First-principles data

crystal & symmetry & system & method & remark & result & observed \\
\hline
MoO3 & P2/c & - & DFT-r2SCAN & - & bulk modulus 34 GPa & - \\
Nb$_{2}$ZrSc$_{7}$N$_{10}$ & R$\bar{3}$m & spin-orbit: if heavy & phonons alone in r2SCAN, at 300 K & - & intrinsic (phonon-limited) resistivity ρ$_{e}$-ph at T = 300 K (r²SCAN plus SOC correction, if any) 53.29 μΩ cm; electron λ$_{mfp}$(300 K) 12.5 nm & - \\
BeH2 & I-42d & - & DFT-HSE06 & - & formation energy -0.07 eV per atom & BeH2 (phase not stated): formation enthalpy -4.55 kcal/mol (298 K) \\
CuCsO & Pnma & - & r2SCAN+U & - & shear modulus 8 GPa; Young's modulus E 23 GPa & - \\
Y3SbTe2 & Immm & (105) surface & r2SCAN+rVV10 & - & γ$_{surf}$ 0.72 J/m^2 & - \\
Mo$_{4}$Sc$_{3}$LuC$_{8}$ & P$\bar{3}$m1 & - & isotropic Eliashberg theory in r2SCAN & - & isotropic Eliashberg T$_{c}$ (r2SCAN) 38.8 K & - \\
ordered GeTe$_{0.5}$Se$_{0.5}$ & R$\bar{3}$m & - & r2SCAN with the gap of HSE06, with independent particles & - & k (film, λ = 193 nm) 1.10; real part of the film's complex refractive index at 193 nm 0.82 & - \\
ScTiOs2 & Fm-3m & - & DFT-PBEsol & - & magnetic moment per atom 0.00 Bohr magnetons per atom & - \\
CaGaAl3ON4 & R3m & - & DFT-r2SCAN & - & formation energy -1.69 eV per atom & - \\
Ca$_{3}$GeSe$_{4}$ & R$\bar{3}$m & - & r2SCAN+rVV10 & - & magnetic moment per atom 0.00 Bohr magnetons per atom & - \\
Al$_{2}$GaCo & Cmcm & (130)-oriented surface & DFT-r2SCAN & - & WF 4.42 eV & - \\
Be$_{2}$Ir & Fddd & - & r2SCAN+rVV10 & - & magnetic moment per atom 0.00 Bohr magnetons per atom & - \\
Ti$_{3}$Sr$_{3}$O$_{8}$ & Pmma & - & DFT-r2SCAN & - & formation energy -3.28 eV per atom & - \\
HfW2O8 & C2/c & gap: HSE06, wavelength: 193, period: 100, width: 30, height: 150 & an index that was given by hand & with an index that was given by hand & wire-grid extinction ratio (ER) at λ = 193 nm 58.0 dB; WGP transmission T (λ = 193 nm) 28 %; real part of the film's complex refractive index at 193 nm 2.20; k (film, λ = 193 nm) 1.16 & - \\
TaNaO$_{3}$ & R$\bar{3}$c & wavelength: 193 & DFT-HSE06 & - & 193 nm refractive index calculated with the HSE06 hybrid functional 2.34; birefringence Δn (λ = 193 nm, HSE06 bands) 0.073 & - \\
braggite Pt$_{3}$PdS$_{4}$ & - & - & DFT-r2SCAN & - & magnetic moment per atom 0.00 Bohr magnetons per atom & - \\
ordered Mg$_{0.75}$Hg$_{0.25}$Po & P$\bar{4}$3m & - & r2SCAN+rVV10 & - & formation energy -0.54 eV per atom & - \\
2H-TaS$_{2}$ & - & - & r2SCAN+rVV10 & - & formation energy -1.21 eV per atom & formation enthalpy -1.223 eV/atom (powder, Kubaschewski's thermochemical tables) \\
Ni2ZnGe & Fm-3m & - & DFT-r2SCAN & - & bulk modulus 177 GPa & - \\
NdNi2Si2(103) & I4/mmm & NSP calculation & DFT-PBEsol & - & γ$_{surf}$ 1.57 J/m^2 & - \\
Ni$_{3}$ZnO$_{4}$ & Pm$\bar{3}$m & temperature: 300, grain: 20 & Boltzmann equation in r2SCAN+U & without scattering by spins & average lattice thermal conductivity at 300 K from the Boltzmann transport equation with r2SCAN+U 28.56 W/m·K; minimum over directions of the lattice thermal conductivity κ$_{l}$ at 300 K from Boltzmann transport using r2SCAN with a Hubbard U correction 28.56 W/m·K; ratio of maximum to minimum directional lattice thermal conductivity at 300 K from the Boltzmann transport equation with r2SCAN+U 1.00; average κ$_{lat}$ (r2SCAN+U, 300 K, grain size 20 nm) 7.0 W/m·K & - \\
W$_{2}$TaTiC$_{4}$ & R$\bar{3}$m & - & DFT-r2SCAN & - & theoretical band gap 0.00 eV & - \\
VO$_{2}$H & Pc & - & r2SCAN+U & - & cell volume per atom 8.3 Å³/atom & - \\
CaGeO3 perovskite & Pnma & - & DFT-r2SCAN & - & cell volume per atom 10.4 Å³/atom & volume 10.32 Å³/atom (diffraction) \\
NaBiSe2 & Fd-3m & - & r2SCAN+rVV10 & - & orientationally averaged coefficient of linear thermal expansion α$_{L}$ at 300 K from fully quasiharmonic r²SCAN calculations 23.4 ppm/°C; absolute ratio of negative- to positive-Grüneisen mode contributions to thermal expansion at 300 K, calculated with r²SCAN 1 %; product of the modulus of elasticity E and the squared mean coefficient of linear thermal expansion at 300 K from r2SCAN with van der Waals corrections 27.0 J/(m³ K²) & - \\
PtSeS & R3m & (0001)-oriented surface & r2SCAN+D4 & - & γ$_{surf}$ 0.18 J/m^2 & - \\
Sc$_{2}$KTe$_{3}$ & P$\bar{3}$m1 & spin-orbit: if heavy & the Boltzmann equation for a metal (r2SCAN, scaled by Ziman's formula, with PBEsol's spin-orbit correction) & - & phonon contribution to the resistivity at 77 K from Ziman's formula with the r2SCAN functional and any spin-orbit coupling (SOC) correction 13.28 μΩ cm & - \\
Al$_{8}$Ga$_{2}$TcNb & P312 & - & DFT-r2SCAN & - & shear modulus 91 GPa; Young's modulus E 219 GPa & - \\
YSb$_{3}$S$_{6}$ & Pmn2$_{1}$ & - & MPB, on r2SCAN with the gap of HSE06 & - & smallest distance between the centers of two waveguides for 1310 nm light 983 nm & - \\
GaZnCuAgSe$_{4}$ & I$\bar{4}$ & - & r2SCAN+rVV10 & - & crystallographic density D$_{x}$ 5.69 g/cm^3; decomposition energy (negative if stable) 43 meV/atom; cohesive energy E$_{c}$ 3.33 eV per atom; electronic density of states at the Fermi level N(E$_{F}$) 0.62 per eV per atom & - \\
Sc$_{2}$Zn$_{4}$AgNaO$_{8}$ & R$\bar{3}$m & temperature: 300 & DFT-r2SCAN & - & r2SCAN Boltzmann-transport lattice thermal conductivity κ$_{l}$ along the best-conducting direction at 300 K 16.40 W/m·K; isotopically pure average lattice thermal conductivity at 300 K (r2SCAN, BTE) 12.68 W/m·K; 4ph scattering rate Γ$_{4ph}$ normalised by the total rate for heat-carrying modes at 300 K (BTE with r2SCAN force constants) 9.5 %; MFP below which phonons contribute 50% of κ$_{lat}$ at 300 K (r²SCAN, BTE) 26.9 nm; κ$_{ph}$,a (300 K, r2SCAN BTE) 16.40 W/m·K; b-axis lattice thermal conductivity at 300 K from the Boltzmann transport equation with r2SCAN 16.40 W/m·K & - \\
AgPa3N4S2 & R3m & - & DFT-HSE06 & - & formation energy -1.75 eV per atom & - \\